Computed values

Ge₂STeSe₂ (Cm, no. 8) by LDA (remark: doubtful: it includes the strain energy of another functional's geometry) → formation energy -0.09 eV/atom
NiAs-type AlAs (P6₃/mmc, no. 194) by BEEF-vdW (remark: without LO-TO splitting) → highest zone-center phonon 388 cm-1 [experimental value: AlAs (zinc blende, F-43m): highest zone-centre phonon 363 cm⁻¹ (Raman)]
PtPdCo₂Ni₂ (Imm2, no. 44) by PBEsol+SOC → density of states within about 0.4 eV of the Fermi level 1.444 states/eV per atom, largest spin moment on one atom 1.842 μB, largest orbital moment on one atom, in size 0.120 μB
MgHgSe2 (P-4m2) by r²SCAN (remark: without LO-TO splitting) → highest zone-center phonon 281 cm-1
L12 FeCu₃ (Pm-3m, no. 221) by PBEsol (remark: not the ground state) → bulk modulus 164 GPa
LaAg₂Al₂ (I4/mmm, no. 139) by PBEsol → density of states within about 0.2 eV of the Fermi level 0.640 states/eV per atom
Fe₃SnAl₂ (P4/mmm, no. 123) by PBEsol → bulk modulus 185 GPa
SnMoO4 (I41md) by HSE06 (remark: not the ground state) → volume 11.7 Å³/atom
Sr₂CrO₂Cl₂ (I4/mmm, no. 139) by r2SCAN+rVV10 (remark: not the ground state) → hole mass (harmonic mean over directions) 1.769 m_e, largest spin moment on one atom 3.157 μB
PbCdSn2Se4 (Pmmm) by r2SCAN+rVV10 (remark: doubtful: it includes the strain energy of another functional's geometry) → formation energy -0.54 eV/atom
Sc4N2O3 (C2/m) by r²SCAN (remark: doubtful) → hole mass (harmonic mean over directions) 3.055 m_e
Rb2Sb2STe3 (P1) by PET-MAD-S 1.6 (machine-learned potential) → formation energy -0.68 eV/atom
InGa₃As₃N (Pm, no. 6), +2.4% uniaxial strain along [001] by r²SCAN → lattice constant a 6.314 Å, lattice constant b 3.865 Å, lattice constant c 6.868 Å, density 5.576 g/cm³, mean distance to the nearest neighbour 2.237 Å, shortest distance from N to its first shell of neighbours 1.972 Å
3R beta-CuCNS, +2% uniaxial strain along [11-20], other dimensions held by r²SCAN → mean distance to the nearest neighbour 1.471 Å, shortest distance from S to its first shell of neighbours 1.663 Å, longest distance from S to its first shell of neighbours 1.663 Å
WVC₂ (Amm2, no. 38) by LDA (remark: doubtful: it includes the strain energy of another functional's geometry) → formation energy -0.22 eV/atom
CuAl (Pm-3m, no. 221), +1.6% biaxial strain in the (001) plane by r²SCAN → density of states within about 0.2 eV of the Fermi level 0.273 states/eV per atom, mean Fermi velocity 9.081 10⁵ m/s, mean in-plane stress, positive in tension -1.470 GPa